DFT results

Al2ScInN4 (R-3m) by PET-MAD-S 1.6 (machine-learned potential) -> C44 139.7 GPa, isotropic Poisson ratio (VRH) 0.226, isotropic aggregate V_P 8.781 km s⁻¹, polycrystalline transverse sound velocity 5.225 km s⁻¹, Debye temperature Θ_D from the average sound velocity 797.5 K
half-Heusler TiCoSb, ε_biax = +1.2% in the (001) plane by WC -> total energy per atom referenced to zero strain 4.672 meV/atom, avg. in-plane stress (+ = tension) 3.733 GPa
brucite MgH2O2 (P-3m1) by r²SCAN+D4 -> V/N 7.8 Å3/atom; vs experiment: volume 8.20 Å³/atom (diffraction)
rhombohedral LaZn (R-3m) by PBE -> density of states N(E) averaged over approximately E_F ± 0.4 eV 0.944 states/eV per atom
antifluorite Li2Se (Fm-3m), uniaxial strain ∥ [111]: -2% by PBE -> V/N 18.0 Å3/atom; vs experiment: unstrained Li2Se (Fm-3m): volume 18.05 Å³/atom (diffraction)
trigonal ZnSiN2 (P3m1), at 1.5 GPa by SCAN -> hole conductivity effective mass (directional harmonic mean) 0.736 m_0
tetragonal Cu2RhPt (P4mm) by PET-MAD-S 1.6 (machine-learned potential) -> V/N 13.1 Å3/atom
AlB2-type HfB2 (P6/mmm), uniaxial [0001] strain of -2.4%, laterally clamped by PBEsol -> average nearest-neighbor distance 2.026 Å, shortest B–X distance (X in the first shell) 1.805 Å, distance from B to its farthest first-shell neighbor 1.805 Å